Simulation summary

At the r2SCAN meta-GGA level, Ca₃SbCl₃ in #221 shows an average electron effective mass of 0.46 m_0.
According to sX-LDA, scheelite-type BaWO₄ has a volume per atom of 15.7 Å^3/atom.
At the DFT-LDA level, NaGeO₆I in #149 (remark: without LO-TO splitting) shows an ω_max(Γ) of 676 cm^-1.
In the lab, Ba2LaNbO6 (C2/m) shows a static permittivity of 45 (Hakki-Coleman resonator). According to DFT (PBEsol), Ba₂LaNbO₆ (barium lanthanum niobium oxide) in #12 has an εs of 49.5.